Calculated properties

| formula | symmetry | case | method | remark | result | experiment |
|---|---|---|---|---|---|---|
| Sc₂MnAuC | P4/mmm | at a pressure of 4 GPa | DFT (r2SCAN) | not the ground state | volumetric strain -3.096 % | - |
| ordered Cd₀.₂Hg₀.₄Zn₀.₄Se | R3m | - | r²SCAN+D4 | - | atomic volume 26.3 A^3/atom | - |
| PbHg4Se2Te3 | I-4m2 | - | r²SCAN+rVV10 | - | formation enthalpy -0.16 eV per atom | - |
| Sr₆Se₃TeS₂ | C2/m | - | WC | doubtful: it includes the strain energy of another functional's geometry | formation enthalpy -2.04 eV per atom | - |
| FrInSe₂ | R3̄m | - | MS0 | - | reciprocal of the direction-averaged inverse hole effective mass 0.625 m₀ | - |
| WMoN | P4/nmm | - | optB88-vdW | - | electronic DOS in a window of about ±0.2 eV centered on the Fermi energy 0.430 states/eV per atom | - |
| PdCu₂In | P4/mmm | - | DFT (r2SCAN) | - | electronic DOS in a window of about ±0.2 eV centered on the Fermi energy 0.366 states/eV per atom; average Fermi velocity 7.784 10⁵ m/s; Voigt–Reuss–Hill shear modulus 44.46 GPa; polycrystalline Young's modulus (Hill) 120.7 GPa; elastic stiffness c11 181.4 GPa; elastic stiffness c12 125.6 GPa | - |
| GaAlNP | P3m1 | - | HISS | - | softest optical mode frequency at q = 0 (negative if unstable) 78.31 cm-1 | - |
| MgLuNO | Pmma | - | DFT (PBEsol) | - | softest optical mode frequency at q = 0 (negative if unstable) 79.32 cm-1 | - |
| β-GaN | - | (110)-plane biaxial strain: +2% | DFT (r2SCAN) | without LO-TO splitting | top zone-centre optical mode 536 cm-1 | unstrained GaN (F-43m): highest zone-centre phonon = 552 cm⁻¹ |
| ordered MgScMo₀.₅W₀.₅O₄ | C2/m | at a pressure of 10 GPa | hybrid DFT (HSE06) | not the ground state | calculated E_gap 1.50 eV | - |
| GaAl₂PBi₂ | P3m1 | - | PET-OMAD-S (machine-learned potential) | - | atomic volume 27.7 A^3/atom | - |